First-principles data

compound; space group; case; theory; remark; result
Zn3Ge5Re4O6N10; R3m; (10-11) surface; DFT (r2SCAN); may be polar; surface formation energy 1.80 J/m^2
NiCeLa2O6; P4/mmm; -; r2SCAN+U; -; ΔEf -3.20 eV/atom
C15 Laves phase Pd2Ba; -; -; DFT (r2SCAN); -; ΔEf -0.65 eV/atom
VZn4S5; P1; -; DFT (r2SCAN); -; bulk modulus B0 73 GPa
MoN(10-10) surface; P6_3/mmc; -; DFT (r2SCAN); -; surface formation energy 2.22 J/m^2
Sr2BaCsGe4; Pmmn; -; DFT (r2SCAN); -; "elastic shear modulus 17 GPa; Young's modulus of elasticity 43 GPa"
SrMg16Zn15Te32; P-42m; -; HSEsol; -; ΔEf -0.81 eV/atom
CuPb3SiSe4Br3; P6_3; -; DFT (r2SCAN); -; mean atomic volume 28.1 Å^3/atom
Ca3Sr3Li8Si4N12; P2; -; an estimate of Ce³⁺'s light (PBEsol ΔSCF and a learned potential's force constants, scaled to measurement); -; est. Ce(III) 5d-to-4f transition energy in emission 2.18 eV
Ba12CsO12; Fmmm; -; r2SCAN+rVV10; -; net magnetization 0.00 μB per atom
Sr2La2Cu2CoO10; I4/mmm; -; DFT (r2SCAN); -; "volumetric mass density 6.53 g/cm³; atomization energy per atom 5.33 eV/atom; total density of states (TDOS) at EF 0.187 per eV per atom"
Al3MgLuTe3S4; P-3m1; -; HSE06+D3; -; mean atomic volume 25.1 Å^3/atom
Al3BiTe6; C2/m; -; hybrid DFT (HSE06); -; "theoretical Eg (direct) 1.32 eV; theoretical SOC-corrected band gap 1.07 eV"
CaBe5; P6/mmm; -; DFT-PBEsol; -; "volumetric mass density 2.03 g/cm³; ΔE vs. competing phases 186 meV/atom; total density of states (TDOS) at EF 0.35 per eV per atom"
KCu4TeS2; P4/mmm; -; DFT (r2SCAN); -; net magnetization 0.00 μB per atom
Sc2Hf2N; P4/mmm; -; DFT (r2SCAN); -; bulk modulus B0 118 GPa